When the ytterbium yttrium arsenide YbYAs [I4/mmm, #139] is calculated with r²SCAN+rVV10, the cell volume per atom is 23.8 Å3/atom.
When La₃Ta₂P₂N₄ [I4/mmm, #139] is calculated with r²SCAN, the cell volume per atom is 17.4 Å3/atom.
We ran r²SCAN+U on YMn₂AsF₄ [Pmm2, #25] and found that its cell volume per atom is 18.0 Å3/atom.
We ran r²SCAN+rVV10 on the cesium gold arsenide Cs₃Au₃As₂ [R-3m, #166] and found that its cell volume per atom is 32.3 Å3/atom.
We ran r²SCAN on the cerium magnesium aluminum carbide Ce₂Mg₂Al₆C₇ [R-3m, #166] and found that its cell volume per atom is 12.7 Å3/atom.
When LiAlSe2 [Pmc21] is calculated with HSEsol, the cell volume per atom is 22.6 Å3/atom.
When chalcopyrite cadmium tin diarsenide is calculated with PBE, the cell volume per atom is 29.4 Å3/atom.
When LiCoF4 [P21] is calculated with r²SCAN, the cell volume per atom is 10.5 Å3/atom. In experiments on LiCoF4 (P21/c), the volume is 10.65 Å³/atom (diffraction).
When BaFeF4 [Cmc21] is calculated with r²SCAN, the cell volume per atom is 15.1 Å3/atom. Experiment gives BaFeF4 (Cmc21) a volume of 15.33 Å³/atom (diffraction).
We ran PBE on the yttrium molybdenum carbide YMoC₂ [Pnma, #62] and found that its cell volume per atom is 13.0 Å3/atom.
When Ta6W2Ir [R-3] is calculated with r²SCAN, the cell volume per atom is 16.9 Å3/atom.
We ran r²SCAN on intermetallic Li₄FePd₅ [P4/mmm, #123] and found that its cell volume per atom is 13.2 Å3/atom.
When monobromosilane (SiH₃Br) [Cmc2₁, #36] is calculated with rev-vdW-DF2, the cell volume per atom is 17.3 Å3/atom.
When Fe7As [I4/mmm] is calculated with r²SCAN, the cell volume per atom is 12.2 Å3/atom.
When the lithium manganese germanide LiMnGe [P2₁/m, #11] is calculated with r²SCAN, the cell volume per atom is 16.0 Å3/atom.
When tungsten(IV) sulfide (WS₂) [C2/m, #12] is calculated with PBE, the cell volume per atom is 22.1 Å3/atom. When WS2 (R3m) is measured, the volume is 17.74 Å³/atom (diffraction).
When R-manganese(IV) oxide is calculated with r²SCAN+U, the cell volume per atom is 10.0 Å3/atom. In experiments on it, the volume is 9.96 Å³/atom (diffraction).
We ran r²SCAN on the thallium mercury fluoride TlHgF₃ [R3m, #160] and found that its cell volume per atom is 18.5 Å3/atom.
When intermetallic ZrCoSn [P-62m, #189] (NSP calculation) is calculated with r²SCAN, the cell volume per atom is 17.4 Å3/atom. Experimentally, ZrCoSn (P-62m) has a volume of 17.48 Å³/atom (diffraction).
We ran r²SCAN on K2HgNiF6 [Fm-3m] and found that its cell volume per atom is 15.4 Å3/atom.
We ran r²SCAN on Ac₂BiO₃Br₃ [P2₁/m, #11] and found that its cell volume per atom is 23.0 Å3/atom.
When CuAlP2Se6 [R3] is calculated with r²SCAN+rVV10, the cell volume per atom is 23.1 Å3/atom.
When the sodium beryllium nitride NaBeN [P6₃/mmc, #194] is calculated with r²SCAN+rVV10, the cell volume per atom is 9.8 Å3/atom.
We ran r²SCAN on lithium hexachlorozirconate (Li₂ZrCl₆) [P-31m, #162] and found that its cell volume per atom is 21.9 Å3/atom.